Calculated properties

| Compound | Space group | System | Theory | Result | expt. |
|---|---|---|---|---|---|
| BaN5Pa2Ti | Immm | - | DFT-HSE06 | density 9.19 g/cm^3 | - |
| CuK2NbSe4 | Fddd | - | DFT-PBE | formation energy per atom -0.95 eV per atom | - |
| LaSiZn | I41md | - | DFT-PBE | formation energy per atom -0.63 eV per atom | - |
| strontium monoaluminate (SrAl2O4) | P21 | - | PBE0 | theoretical E_gap 6.66 eV | band gap 6.5 eV |
| beta-sodium ferrite | - | - | DFT-HSE06 | theoretical E_gap 4.65 eV | - |
| Cu2Fe2La4O11 | Pm | - | r2SCAN+rVV10 | maximum local moment m_max 3.68 μB; saturation magnetisation μ_0M_s 0.00 T; energy by which FM order is favored over the best competing order -49 meV per magnetic atom | - |
| Cd2InZr4 | Cmmm | - | DFT-r2SCAN | theoretical E_gap 0.00 eV | - |
| BiBr5CsTl | Ima2 | - | r2SCAN+rVV10 | density 5.63 g/cm^3; energy of cohesion 2.83 eV per atom | - |
| antimony(III) oxide fluoride (SbOF) | C222 | - | DFT-PBE | density 5.92 g/cm^3; E_hull (compound itself excluded from the hull) 124 meV/atom; energy of cohesion 3.98 eV per atom | - |
| AlCoH2O4 | R-3m | - | r2SCAN+rVV10 | theoretical E_gap 2.25 eV | - |
| AcBrCo | P-3m1 | - | r2SCAN+rVV10 | formation energy per atom -1.00 eV per atom | - |
| CsN2Nb | Fd-3m | - | r2SCAN+rVV10 | formation energy per atom -1.04 eV per atom | - |
| Ag2PbS4Si | I-42m | - | r2SCAN+rVV10 | magnetic moment 0.00 μB/atom | - |
| BeCeLi2O4 | I-42m | - | DFT-r2SCAN | average volume per atom 9.5 Å³/atom | - |
| HfS2Sr | P63/mmc | - | r2SCAN+rVV10 | magnetic moment 0.00 μB/atom | - |
| BeMgSi | Pnma | without spin polarization | DFT-r2SCAN | shear modulus μ 48 GPa; Young's modulus (Y) 120 GPa | - |
| L12 TiZn3 | Pm-3m | - | DFT-PBE | density 6.72 g/cm^3; E_hull (compound itself excluded from the hull) -38 meV/atom; energy of cohesion 2.35 eV per atom; D(EF) 0.82 per eV per atom | - |
| RbVWBr6 | P3m1 | - | DFT-r2SCAN | maximum local moment m_max 2.38 μB; saturation magnetisation μ_0M_s 0.00 T | - |
| CdF6Th | P21/m | - | DFT-r2SCAN | average volume per atom 13.1 Å³/atom | - |
| MnRh2Zr | Fm-3m | - | DFT-r2SCAN | magnetic moment 1.22 μB/atom | - |
| Cl8F55ISn16 | Pm | - | r2SCAN+rVV10 | bulk modulus 32 GPa | - |
| AlCu4F15K4 | P21/m | - | DFT-r2SCAN | average volume per atom 13.2 Å³/atom | - |
| Al2B12Ca3Si2 | I4/mmm | - | DFT-r2SCAN | formation energy per atom -0.41 eV per atom | - |
| IrTa | P4/mmm | - | DFT-r2SCAN | magnetic moment 0.00 μB/atom | - |